Calculated properties

| crystal | space group | method | lattice parameter a [Å] | lattice parameter c [Å] | density [g cm⁻³] | average nearest-neighbor distance [Å] | smallest first-neighbour distance of boron [Å] | distance from boron to the furthest atom in its first coordination sphere [Å] | lab value |
|---|---|---|---|---|---|---|---|---|---|
| FeB2 (iron diboride) | P6/mmm | DFT-PBEsol | 3.033 | 2.656 | 6.077 | 1.900 | 1.751 | 1.751 | a = 3.045, c = 3.035 Å (diffraction) |